## Al$_2$GaAs$_3$ (Imm2)
HSE06@PBE results
computed minimum direct band gap: 2.150 eV

## ZrS2 (P-3m1), -1.5% biaxial strain in the (0001) plane, other dimensions held
B3LYP results
computed minimum direct band gap: 2.640 eV

## germanium selenide, free-standing 2D crystal, biaxially strained in plane by +3%
HSE06 results
computed minimum direct band gap: 1.794 eV

## ZnAu$_2$GeS$_4$ (I$\bar{4}$2m)
PBE0 results
computed minimum direct band gap: 1.275 eV

## In5P2As3 (R3m)
HSEsol results
computed minimum direct band gap: 0.611 eV
measured: In5P2As3 (alloy, F-43m): band gap = 0.79 eV (film, 77 K, photoluminescence)

## K2TaNbO6 (Pmm2)
HSE06@PBE results
computed minimum direct band gap: 3.940 eV

## ordered Si$_{0.5}$Ge$_{0.5}$ (P3m1)
r2SCAN results
computed minimum direct band gap: 0.865 eV

## zinc-blende ZnSe (F-43m)
B3LYP results
computed minimum direct band gap: 2.395 eV
measured: band gap = 2.82 eV (zincblende, direct)